Calculated properties

orthorhombic Sr2Cu2SiGe5 (Amm2, #38)
functional: MACE-MPA-0 (machine-learned potential)
shear modulus (Hill average): 19.97 GPa
Young's modulus (Hill average): 53.46 GPa
Poisson's ratio (Hill average): 0.339
longitudinal speed of sound in a polycrystal: 3.797 km/s
transverse speed of sound in a polycrystal: 1.876 km/s
elastic Debye temperature: 229.8 K

tetragonal BaMn2As2O (P4/mmm, #123), spins 120° spiral
functional: LDA
net magnetic moment: 0.0 μB per atom

monoclinic Nb2SnTe6 (C2/m, #12)
functional: HSE06
density of states within about 0.2 eV of the Fermi level: 0.377 states/eV per atom

monoclinic Ti3Te4 (C2/m, #12), at 3 GPa
functional: PBEsol
density of states within about 0.2 eV of the Fermi level: 0.739 states/eV per atom

monoclinic C10H10F6IN2P (C2/m, #12)
functional: r2SCAN+D3(BJ)
remark: doubtful
mean electron effective mass: 2.44 electron masses

monoclinic Pb3Ge5Se2Te6 (Cm, #8), -0.5% uniaxial strain along [100]
functional: r2SCAN
remark: doubtful
hole mass (harmonic mean over directions): 0.282 m_e

cubic RbF (rubidium fluoride) (Fm-3m, #225), on the lattice of CsF
functional: PBE0
theoretical smallest direct gap: 7.757 eV
experiment: unstrained RbF (Fm-3m): band gap 10.3 eV

orthorhombic VRhCoIr (Pmmm, #47), -0.8% biaxial strain in the (001) plane
functional: r2SCAN
density of states within about 0.2 eV of the Fermi level: 0.528 states/eV per atom
mean Fermi velocity: 4.522 10⁵ m/s
energy relative to the unstrained cell: 2.725 meV/atom
mean in-plane stress, positive in tension: -4.368 GPa